Q: What does PBEsol give for Ag1 Ti3 [Pm$\bar{3}$m, no. 221]?
A: The DOS within ~0.2 eV of E$_{F}$ is 1.861 states/eV per atom and the average band velocity magnitude at E$_{F}$ is 1.621 10⁵ m/s.

Task: estimate the r2SCAN result for F6 Na2 Ni1 [Fm$\bar{3}$m, no. 225] (remark: doubtful: it includes the strain energy of another functional's geometry).
Answer: formation energy from the elements -2.3 eV atom⁻¹

Task: estimate the HSE06@PBE result for an atomically thin sheet of Bi1 F1 Sr1 Te2.
Answer: conduction band minimum below the vacuum level 4.4 eV

Task: estimate the PBEsol result for Eu1 Mg4 Sb4 Sr1 [P2/m, no. 10].
Answer: formation energy from the elements -0.8 eV atom⁻¹

Task: estimate the HSE06@PBE result for ordered Mg$_{0.75}$Zn$_{0.25}$O [Pmmm, no. 47].
Answer: computed lowest direct band-gap energy E$_{dir}$ 5.133 eV

Task: estimate the LDA result for ordered In$_{0.5}$Ga$_{0.5}$P$_{0.5}$As$_{0.5}$ [Pm, no. 6] (+2.4% biaxial strain in the (100) plane, other dimensions held).
Answer: ΔE vs. the undeformed cell 12.56 meV per atom and mean in-plane stress σ$_{∥}$ (positive = tensile) 3.481 GPa

Task: estimate the SCAN result for Fe2 Ni1 Ru1 [P2/m, no. 10] (remark: doubtful: it includes the strain energy of another functional's geometry).
Answer: formation energy from the elements 0.1 eV atom⁻¹

Task: estimate the LDA result for Pt4 Se10 Zr1 [P$\bar{3}$m1, no. 164].
Answer: DOS within ~0.4 eV of E$_{F}$ 0.239 states/eV per atom

Task: estimate the PET-MAD-S 1.6+D3(BJ) (machine-learned potential) result for Ca1 H2 [P4$_{2}$/nmc, no. 137] (at 16 GPa).
Answer: V/N 10 Å3/atom
Experimentally, Ca1 H2 (Pnma) at ambient pressure has a volume of 12.25 Å³/atom (150 K, diffraction).

Q: What does PBEsol give for ordered Ga$_{0.25}$Al$_{0.75}$N [P3m1, no. 156] (+0.8% uniaxial strain along [0001])?
A: The ΔE vs. the undeformed cell is 0.581 meV per atom and the tension-positive uniaxial stress is 2.526 GPa.

Task: estimate the r2SCAN result for ScGa3O6 [Cm].
Answer: V/N 11 Å3/atom

Q: What does MACE-MPA-0 (machine-learned potential) give for Ag6 Cu6 Sb1 Sn3 [Pmm2, no. 25] (-4.5% biaxial strain in the (001) plane)?
A: The ΔE vs. the undeformed cell is 17.09 meV per atom and the mean in-plane stress σ$_{∥}$ (positive = tensile) is -3.372 GPa.

Task: estimate the PBEsol result for Ni1 Si4 Ti1 [R$\bar{3}$m, no. 166] (-1.5% uniaxial strain along [1-100]).
Answer: V/N 14 Å3/atom

Task: estimate the PBE result for Nb1 O4 Zr1 [P$\bar{4}$m2, no. 115] (+1.2% biaxial strain in the (001) plane).
Answer: ΔE vs. the undeformed cell 5.484 meV per atom and mean in-plane stress σ$_{∥}$ (positive = tensile) 6.304 GPa

Q: What does MACE-MPA-0 (machine-learned potential) give for As5 Ga3 In4 P2 [R3m, no. 160] (remark: without LO-TO splitting)?
A: The highest-frequency Γ mode without LO–TO splitting is 321 cm-1.

Task: estimate the PET-MAD-S 1.6 (machine-learned potential) result for Si8 Ta1 Ti2 V1 [C222, no. 21].
Answer: V/N 14 Å3/atom

Task: estimate the r2SCAN result for Y4AgHg2In [R-3m].
Answer: formation energy from the elements -0.5 eV atom⁻¹

Task: estimate the PBE+D3(BJ) result for I2 Mg1 [R$\bar{3}$m, no. 166].
Answer: V/N 34 Å3/atom
In the lab, I2 Mg1 (P-3m1) shows a volume of 34.18 Å³/atom (150 K, diffraction).

Task: estimate the PET-OMAD-S (machine-learned potential) result for Hf3Ti2Si3 [P63/mcm] (remark: without LO-TO splitting).
Answer: highest-frequency Γ mode without LO–TO splitting 360 cm-1

Q: What does RPBE give for Li2ZrF6 [P-31m] (+1% biaxial strain in the (0001) plane, other dimensions held) (remark: doubtful)?
A: The electron band mass is 5.07 m_0.

Q: What does PBEsol give for ordered MgS$_{0.5}$Se$_{0.5}$ [P6$_{3}$mc, no. 186]?
A: The ρ is 2.728 g/cc, the mean NN distance is 2.480 Å, the cell parameter a is 4.100 Å, the c-axis length is 13.35 Å and the Mg-site bond length averaged over the 4 nearest neighbours is 2.509 Å.

Q: What does r2SCAN give for ordered CoNiGe$_{0.5}$Si$_{1.5}$ [Pm, no. 6] (remark: doubtful: it includes the strain energy of another functional's geometry)?
A: The formation energy from the elements is -0.4 eV atom⁻¹.

Task: estimate the SCAN result for Cl6 Fe1 K3 Na1 [R$\bar{3}$m, no. 166] (remark: doubtful: the smearing may have much effect on the result).
Answer: computed electronic band gap 0.0 eV

Task: estimate the PBEsol result for ZrSi3O8 [C2/m] (remark: doubtful: it includes the strain energy of another functional's geometry).
Answer: formation energy from the elements -2.8 eV atom⁻¹

Task: estimate the HSE06@PBE result for ordered In$_{0.25}$Ga$_{0.25}$Al$_{0.5}$N [I$\bar{4}$, no. 82] (at 7.5 GPa).
Answer: computed electronic band gap 3.6 eV

Task: estimate the PET-OMat-S (machine-learned potential) result for Ga2 S2 Te1 [I4$_{1}$md, no. 109].
Answer: V/N 27 Å3/atom

Q: What does r2SCAN give for Ir2 Mo1 Ta1 [P4/mmm, no. 123]?
A: The DOS within ~0.2 eV of E$_{F}$ is 0.644 states/eV per atom and the average band velocity magnitude at E$_{F}$ is 6.139 10⁵ m/s.

Q: What does PBEsol give for ordered Hf$_{0.5}$Zr$_{0.5}$NbO$_{4}$ [Pmm2, no. 25] (-0.5% biaxial strain in the (001) plane)?
A: The ΔE vs. the undeformed cell is 1.008 meV per atom and the mean in-plane stress σ$_{∥}$ (positive = tensile) is -2.828 GPa.

Task: estimate the LDA result for ordered W$_{0.75}$Mo$_{0.25}$Se$_{1.75}$Te$_{0.25}$ [P3m1, no. 156] (remark: doubtful: it includes the strain energy of another functional's geometry).
Answer: formation energy from the elements -0.5 eV atom⁻¹

Q: What does PBEsol give for Ge1 Pt1 Se1 Te1 [P4/mmm, no. 123]?
A: The lowest ω$_{opt}$(Γ) (< 0 if imaginary) is -76.62 cm-1.

Q: What does LDA give for Nb3MoCo8 [P-4m2] (at 12 GPa) (remark: doubtful: a missing or small moment may come from starting with too little spin, or none)?
A: The DOS within ~0.4 eV of E$_{F}$ is 1.570 states/eV per atom.

Q: What does PBE give for S5 Ta1 V1 [I4mm, no. 107] (at 1 GPa)?
A: The DOS within ~0.2 eV of E$_{F}$ is 0.585 states/eV per atom.